Calculations on Zn2NI (Pnma, orthorhombic) with r²SCAN yield a high-frequency dielectric constant ε_∞ of 5.93, an ionic dielectric constant of 15.5, a refractive index (RI) of 2.44, an optical anisotropy Δn of 0.077, a below-gap reflectance of 0.175 and an electronic polarizability of 11.8 Å³ per formula unit.
With HSE, we obtain for Bi2MgO4 (P42/mbc, tetragonal) a high-frequency dielectric constant ε_∞ of 4.38, a refractive index (RI) of 2.09, an optical anisotropy Δn of 0.026, a below-gap reflectance of 0.125 and an electronic polarizability of 14.3 Å³ per formula unit.
With HSE, we obtain for CsLuW2O8 (P2/c) a high-frequency dielectric constant ε_∞ of 3.54, a refractive index (RI) of 1.88, an optical anisotropy Δn of 0.148, a below-gap reflectance of 0.093 and an electronic polarizability of 19.6 Å³ per formula unit.
Calculations on Rb2CuFe(CN)6 (I4/mmm) with r2SCAN and HSE06 (remark: has imaginary modes) yield a high-frequency dielectric constant ε_∞ of 2.77, a refractive index (RI) of 1.66, an optical anisotropy Δn of 0.049, a below-gap reflectance of 0.062, an electronic polarizability of 24.2 Å³ per formula unit and a highest polar longitudinal optical phonon frequency of 2171 cm^-1.
Calculations on Rb2NaTmCl6 (Fm-3m, cubic) with r2SCAN and r2SCAN+rVV10 (remark: has imaginary modes) yield a high-frequency dielectric constant ε_∞ of 2.59, a refractive index (RI) of 1.61, an optical anisotropy Δn of 0.000, a below-gap reflectance of 0.055, an electronic polarizability of 23.7 Å³ per formula unit and a highest polar longitudinal optical phonon frequency of 312 cm^-1.
With HSE, we obtain for Ba2BiSbO6 (C2/m) a high-frequency dielectric constant ε_∞ of 4.65, a refractive index (RI) of 2.16, an optical anisotropy Δn of 0.024, a below-gap reflectance of 0.134 and an electronic polarizability of 20.6 Å³ per formula unit.
Calculations on La2Pd2O5 (P42/m, tetragonal) with r²SCAN yield a high-frequency dielectric constant ε_∞ of 6.57, an ionic dielectric constant of 11.0, a refractive index (RI) of 2.56, an optical anisotropy Δn of 0.425, a below-gap reflectance of 0.193 and an electronic polarizability of 19.7 Å³ per formula unit.
Calculations on Bi(BF4)3 (P63/m, hexagonal) with r²SCAN yield a high-frequency dielectric constant ε_∞ of 2.12, an ionic dielectric constant of 6.93, a refractive index (RI) of 1.45, an optical anisotropy Δn of 0.032, a below-gap reflectance of 0.034 and an electronic polarizability of 12.9 Å³ per formula unit.
With r2SCAN+U and HSE06, we obtain for Sr2VWO6 (C2/m, monoclinic) a high-frequency dielectric constant ε_∞ of 7.71, an ionic dielectric constant of 16.0, a refractive index (RI) of 2.78, an optical anisotropy Δn of 1.143, a below-gap reflectance of 0.221 and an electronic polarizability of 20.3 Å³ per formula unit.
With HSE, we obtain for Ba2Mg7F18 (P-1, triclinic) a high-frequency dielectric constant ε_∞ of 2.07, a refractive index (RI) of 1.44, an optical anisotropy Δn of 0.008, a below-gap reflectance of 0.032 and an electronic polarizability of 20.6 Å³ per formula unit.
Calculations on Ca5TaN4F2 (Amm2) with HSE yield a high-frequency dielectric constant ε_∞ of 5.70, a refractive index (RI) of 2.39, an optical anisotropy Δn of 0.573, a below-gap reflectance of 0.168 and an electronic polarizability of 28.2 Å³ per formula unit.
With r²SCAN, we obtain for SrYAgSeS2 (Cmcm, orthorhombic) a high-frequency dielectric constant ε_∞ of 5.90, an ionic dielectric constant of 11.9, a refractive index (RI) of 2.43, an optical anisotropy Δn of 0.158, a below-gap reflectance of 0.174 and an electronic polarizability of 21.7 Å³ per formula unit.
With HSE, we obtain for pyrochlore Tm2Ti2O7 a high-frequency dielectric constant ε_∞ of 4.86, a refractive index (RI) of 2.21, an optical anisotropy Δn of 0.000, a below-gap reflectance of 0.141 and an electronic polarizability of 16.8 Å³ per formula unit.
Calculations on Ge2SeS (R3m) with r2SCAN and r2SCAN+rVV10 yield a high-frequency dielectric constant ε_∞ of 8.35, an ionic dielectric constant of 3.10, a refractive index (RI) of 2.89, an optical anisotropy Δn of 0.372, a below-gap reflectance of 0.236 and an electronic polarizability of 16.9 Å³ per formula unit.
Calculations on SrZnTi2O6 (C2/c) with r²SCAN yield a high-frequency dielectric constant ε_∞ of 3.74, an ionic dielectric constant of 8.76, a refractive index (RI) of 1.93, an optical anisotropy Δn of 0.058, a below-gap reflectance of 0.101 and an electronic polarizability of 16.5 Å³ per formula unit.
With r2SCAN+U and HSE06, we obtain for Pr2NiO4 (I4/mmm, tetragonal) a high-frequency dielectric constant ε_∞ of 4.67, an ionic dielectric constant of 33.1, a refractive index (RI) of 2.16, an optical anisotropy Δn of 0.100, a below-gap reflectance of 0.135 and an electronic polarizability of 12.1 Å³ per formula unit.
With r²SCAN, we obtain for InTa7O19 (P-6c2, hexagonal) a high-frequency dielectric constant ε_∞ of 5.21, an ionic dielectric constant of 43.8, a refractive index (RI) of 2.28, an optical anisotropy Δn of 0.025, a below-gap reflectance of 0.153 and an electronic polarizability of 46.3 Å³ per formula unit.
Calculations on rhombohedral CuFeO2 with r2SCAN+U and PBEsol+U yield a high-frequency dielectric constant ε_∞ of 10.2, an ionic dielectric constant of 7.43, a refractive index (RI) of 3.19, an optical anisotropy Δn of 0.112, a below-gap reflectance of 0.273 and an electronic polarizability of 8.22 Å³ per formula unit.
Calculations on LuBi2O4I (P4/mmm, tetragonal) with HSE yield a high-frequency dielectric constant ε_∞ of 5.69, a refractive index (RI) of 2.39, an optical anisotropy Δn of 0.161, a below-gap reflectance of 0.167 and an electronic polarizability of 21.2 Å³ per formula unit.
Calculations on Sn7GeO16 (Immm, orthorhombic) with HSE yield a high-frequency dielectric constant ε_∞ of 3.94, a refractive index (RI) of 1.98, an optical anisotropy Δn of 0.094, a below-gap reflectance of 0.109 and an electronic polarizability of 33.3 Å³ per formula unit.
Calculations on Cs4Mn2PdF12 (I41/amd, tetragonal) with HSE yield a high-frequency dielectric constant ε_∞ of 2.40, a refractive index (RI) of 1.55, an optical anisotropy Δn of 0.027, a below-gap reflectance of 0.046 and an electronic polarizability of 26.7 Å³ per formula unit.
With HSE, we obtain for BiGa2Se4 (P4/nnc) a high-frequency dielectric constant ε_∞ of 7.81, a refractive index (RI) of 2.79, an optical anisotropy Δn of 0.063, a below-gap reflectance of 0.224 and an electronic polarizability of 31.2 Å³ per formula unit.
Calculations on SmBi2O4Br (P4/mmm) with HSE yield a high-frequency dielectric constant ε_∞ of 5.17, a refractive index (RI) of 2.27, an optical anisotropy Δn of 0.172, a below-gap reflectance of 0.151 and an electronic polarizability of 19.8 Å³ per formula unit.
With r2SCAN and r2SCAN+rVV10, we obtain for K7TaAs4 (Pmn21, orthorhombic) a high-frequency dielectric constant ε_∞ of 5.22, an ionic dielectric constant of 5.22, a refractive index (RI) of 2.29, an optical anisotropy Δn of 0.034, a below-gap reflectance of 0.153 and an electronic polarizability of 52.9 Å³ per formula unit.
With HSE, we obtain for SrMg2As2 (P-3m1, trigonal) a high-frequency dielectric constant ε_∞ of 7.49, a refractive index (RI) of 2.74, an optical anisotropy Δn of 0.021, a below-gap reflectance of 0.216 and an electronic polarizability of 20.2 Å³ per formula unit.
Calculations on SnO (P212121, orthorhombic) with r²SCAN yield a high-frequency dielectric constant ε_∞ of 7.21, an ionic dielectric constant of 5.54, a refractive index (RI) of 2.69, an optical anisotropy Δn of 0.446, a below-gap reflectance of 0.209 and an electronic polarizability of 6.33 Å³ per formula unit. In the lab, SnO (P4/nmm) shows a refractive index of 2.78 (at 589 nm).
Calculations on BN (Fmm2) with HSE yield a high-frequency dielectric constant ε_∞ of 3.75, a refractive index (RI) of 1.94, an optical anisotropy Δn of 0.489, a below-gap reflectance of 0.102 and an electronic polarizability of 2.03 Å³ per formula unit. As measured, BN (cubic) has an electronic permittivity of 4.5 (polycrystal, 298 K, hot-pressed compact of crystallites, infrared reflectivity oscillator analysis). As measured, BN (hexagonal layered (hBN), P63/mmc) has a size of the birefringence of 0.9 (single crystal, at 250 nm, optically negative, imaging spectroscopic ellipsometry). As measured, BN (zincblende, F-43m) has a refractive index of 2.117 (nominally at 540-590 nm).
Calculations on Ba3CoO4 (C2/c, monoclinic) with r2SCAN+U and HSE06 (remark: has imaginary modes) yield a high-frequency dielectric constant ε_∞ of 3.98, a refractive index (RI) of 1.99, an optical anisotropy Δn of 0.076, a below-gap reflectance of 0.110, an electronic polarizability of 17.7 Å³ per formula unit and a highest polar longitudinal optical phonon frequency of 624 cm^-1.
With HSE, we obtain for Mg14ZnNiO16 (P4/mmm, tetragonal) a high-frequency dielectric constant ε_∞ of 3.17, a refractive index (RI) of 1.78, an optical anisotropy Δn of 0.015, a below-gap reflectance of 0.079 and an electronic polarizability of 29.8 Å³ per formula unit.
Calculations on Mg2Ga2Te2S3 (P-3m1, trigonal) with r2SCAN and r2SCAN+rVV10 yield a high-frequency dielectric constant ε_∞ of 6.48, an ionic dielectric constant of 5.71, a refractive index (RI) of 2.55, an optical anisotropy Δn of 0.186, a below-gap reflectance of 0.190 and an electronic polarizability of 33.2 Å³ per formula unit.
With r²SCAN, we obtain for Rb2PdF6 (Fm-3m) a high-frequency dielectric constant ε_∞ of 2.27, an ionic dielectric constant of 2.62, a refractive index (RI) of 1.51, an optical anisotropy Δn of 0.000, a below-gap reflectance of 0.041 and an electronic polarizability of 11.0 Å³ per formula unit.
With r²SCAN, we obtain for GeSiON2 (P21, monoclinic) a high-frequency dielectric constant ε_∞ of 3.48, an ionic dielectric constant of 2.98, a refractive index (RI) of 1.87, an optical anisotropy Δn of 0.108, a below-gap reflectance of 0.091 and an electronic polarizability of 6.92 Å³ per formula unit.